Computed values

| Crystal | Space group | System | expt. | Method | Remark | Result |
|---|---|---|---|---|---|---|
| LaZrCo₂Si₂ | P3̄m1, #164 | ε_biax = -2% in the (0001) plane | - | r²SCAN | - | mean atomic volume 17.3 A^3/atom |
| Cd2AsAt | I-42d | - | - | GGA-PBEsol | - | stiffness matrix element C44 13.19 GPa; max. Γ phonon freq. (computed cell) 243.8 cm⁻¹; Poisson's ratio (Hill) 0.368; longitudinal acoustic velocity (polycrystalline average) 2.733 km/s; shear sound speed (polycrystalline) 1.249 km/s; elastic Debye temperature θD 129.4 K |
| Heusler TiCo₂Al | - | - | ordered moment 0.35 μB (for Co) | TASK | doubtful | DOS near EF (about ±0.2 eV) 0.275 states/eV per atom; ⟨vF⟩ 5.036 10⁵ m/s; spin polarization near the Fermi level 81.43 %; largest atomic spin magnetic moment 0.953 μ_B |
| Ta2NbAl9 | Fmmm | - | - | LDA | - | DOS near EF (about ±0.4 eV) 0.185 states/eV per atom |
| VSSe | P6₃mc, #186 | - | - | rVV10 | without LO-TO splitting | ω_max(Γ) 366 cm⁻¹ |
| Pt₂Pd₂Hg | Immm, #71 | - | - | optB86b-vdW | - | DOS near EF (about ±0.2 eV) 1.210 states/eV per atom |
| Sc₃Ti₃Ru₂Al₄ | I4/mmm, #139 | - | - | HISS | - | mean atomic volume 16.4 A^3/atom |
| InSbSe₃ | Cm, #8 | - | - | HSE06+D3(BJ) | - | mean atomic volume 24.8 A^3/atom |